A15 V3Si (Pm-3n): theory against experiment

Lattice constant a
- calculated, GGA-PBE: 4.702 Å
- calculated, PBE0: 4.661 Å
- calculated, r2SCAN+D3: 4.648 Å
- calculated, rVV10: 4.713 Å
- calculated, r²SCAN: 4.678 Å
- calculated, HSE06+D3: 4.575 Å
- calculated, RPBE: 4.734 Å
- calculated, B3LYP: 4.704 Å
- calculated, rev-vdW-DF2: 4.677 Å
- calculated, PBE+D3: 4.634 Å
- calculated, GGA-PBEsol: 4.651 Å
- calculated, HSE: 4.659 Å
- calculated, r2SCANh: 4.661 Å
- calculated, LDA: 4.606 Å
- measured: 4.725 Å (Cr3Si type)
- measured: 4.712 Å

Volume
- calculated, PBE0: 12.65 Å³/atom
- calculated, r2SCAN-L: 12.87 Å³/atom
- calculated, GGA-PBE: 13.01 Å³/atom
- calculated, revPBE+D3: 12.15 Å³/atom
- calculated, MACE-MPA-0 (machine-learned potential): 12.69 Å³/atom
- calculated, r2SCAN+D4: 12.7 Å³/atom
- calculated, PET-OMAD-S (machine-learned potential): 12.52 Å³/atom
- calculated, rev-vdW-DF2: 12.78 Å³/atom
- calculated, vdW-DF2: 13.57 Å³/atom
- calculated, r2SCAN+SOC: 12.79 Å³/atom
- calculated, GGA-PBEsol: 12.56 Å³/atom
- calculated, PBE+rVV10L: 12.9 Å³/atom
- calculated, vdW-DF3-opt2: 12.74 Å³/atom
- calculated, r²SCAN: 12.79 Å³/atom
- measured: 13.15 Å³/atom (diffraction)
- measured: 13.30 Å³/atom (diffraction)
- measured: 13.24 Å³/atom (diffraction)

C12
- calculated, GGA-PBEsol: 189.6 GPa
- calculated, rev-vdW-DF2: 185 GPa
- calculated, SevenNet-l3i5 (machine-learned potential): 143.2 GPa
- calculated, HSE: 162 GPa
- calculated, r2SCANh: 159 GPa
- calculated, vdW-DF3-opt2: 187 GPa
- calculated, LAK: 127 GPa
- calculated, GGA-PBE: 175 GPa
- calculated, r²SCAN: 141 GPa
- calculated, LDA: 212 GPa
- calculated, RPBE: 162 GPa
- calculated, revPBE: 165 GPa
- calculated, r2SCAN+rVV10: 143 GPa
- calculated, BEEF-vdW: 172 GPa
- measured: 151 GPa (A15, single crystal, 77 K)

Transverse speed of sound
- calculated, SevenNet-l3i5 (machine-learned potential): 3.046 km/s
- calculated, PET-OMAD-S (machine-learned potential): 3.787 km/s
- calculated, PET-OMat-S (machine-learned potential): 3.494 km/s
- calculated, r²SCAN: 2.686 km/s
- calculated, GGA-PBEsol: 2.421 km/s
- measured: 3.82 km/s (by ultrasound)
- measured: 3.819 km/s (ultrasonic)

Young's modulus
- calculated, vdW-DF2: 120 GPa
- calculated, revPBE+D3: 186 GPa
- calculated, r2SCANh: 208 GPa
- calculated, B3LYP: 126 GPa
- calculated, GGA-PBE: 139 GPa
- calculated, r²SCAN: 227 GPa
- calculated, HSE: 185 GPa
- calculated, SevenNet-l3i5 (machine-learned potential): 145.7 GPa
- calculated, PET-OMat-S (machine-learned potential): 186.4 GPa
- calculated, optB86b-vdW: 130 GPa
- calculated, LDA: 123 GPa
- calculated, rev-vdW-DF2: 128 GPa
- calculated, GGA-PBEsol: 118 GPa
- calculated, r2SCAN+D4: 232 GPa
- measured: 213 GPa (ultrasonic)

C44
- calculated, rVV10: 68 GPa
- calculated, vdW-DF2: 51.7 GPa
- calculated, r2SCAN+D3: 84.3 GPa
- calculated, revPBE+D3: 83.3 GPa
- calculated, revPBE: 65.4 GPa
- calculated, r²SCAN: 53 GPa
- calculated, HSE: 64.3 GPa
- calculated, GGA-PBEsol: 55.51 GPa
- calculated, GGA-PBE: 67.9 GPa
- calculated, LDA: 79.9 GPa
- calculated, optB88-vdW: 60.7 GPa
- calculated, BLYP: 50.5 GPa
- calculated, B3LYP: 39.9 GPa
- calculated, AM05: 78.3 GPa
- measured: 76.6 GPa (4.2 K)